Simulation summary

Task: estimate the GGA-PBE result for a nanosheet of MoSe2.
Answer: conduction band minimum below the vacuum level 3.66 eV

Q: What does HSE06@PBE give for the (0001) surface of Si3As3N (P63/m) (5.7 Å film)?
A: The ionization potential is 5.74 eV.

Q: What does LDA give for B2 RuAl (Pm-3m)?
A: The electronic DOS in a window of about ±0.4 eV centered on the Fermi energy is 0.754 states/eV per atom.

Q: What does rev-vdW-DF2 give for neutral Mo on the Te site (next to 3 W) in ordered W0.5Mo0.5Se1.5Te0.5 (P3m1, #156) (36-atom cell, from the pure elements)?
A: The E_form is 3.59 eV.

Task: estimate the PBE+D3(BJ) result for a sheet of NbWS2Se2 (Pm) (1 layer).
Answer: electronic DOS in a window of about ±0.2 eV centered on the Fermi energy 0.433 states/eV per atom

Q: What does GGA-PBEsol give for ordered PbS0.25Se0.25Te0.5 (C2/m, #12) (remark: without LO-TO splitting)?
A: The highest Γ-point phonon frequency is 165 cm⁻¹.

Task: estimate the LDA result for the (0001) surface plane of MnCo2 (P-3m1, #164) (6.0 Å film) (remark: doubtful).
Answer: density of states at the Fermi level 1.483 states/eV per atom

Task: estimate the PET-OMat-S (machine-learned potential) result for ScTaGe4 (F222, #22).
Answer: E_form -0.33 eV per atom

Task: estimate the PET-MAD-S 1.6 (machine-learned potential) result for Ta2N (P-31m).
Answer: E_form -1.05 eV per atom
Experimentally, it has a formation enthalpy of -270.7 kJ/mol, or -0.9352 eV/atom (298.15 K, combustion bomb calorimetry).

Task: estimate the PBE+U result for the (100) surface plane of ordered SrZr0.5Ti0.5O3 (I4/m, #87) (8.4 Å film).
Answer: ionization potential 5.81 eV

Task: estimate the r²SCAN+rVV10 result for ordered Ga0.6Al0.2In0.2As0.2Sb0.8 (Cm, #8).
Answer: orientationally averaged effective hole mass (harmonic average) 0.086 mₑ

Task: estimate the GW (G0W0@PBE) result for ordered Al0.5In0.5N (Cm, #8).
Answer: calculated Eg 2.39 eV
In the lab, Al0.5In0.5N (alloy, wurtzite, P63mc) shows an optical gap of 2.56 eV (film, sputtered on sapphire, degenerate n-type 10^20-10^21 cm-3, Burstein-Moss shifted).

Task: estimate the GGA-PBEsol result for the (001) surface plane of TaW2 (Fmmm, #69) (20.3 Å film).
Answer: surface formation energy 3.50 J m⁻²

Task: estimate the GGA-PBEsol result for a nanosheet of ordered Sn0.5Ge0.5Se2.
Answer: E_form -0.21 eV per atom

Q: What does MACE-MPA-0 (machine-learned potential) give for GaBAsN (Cm, #8)?
A: The atomic volume is 13.4 A^3/atom.

Q: What does vdW-DF-cx give for RuCoNi (P3m1, #156)?
A: The calculated Eg is 0.00 eV.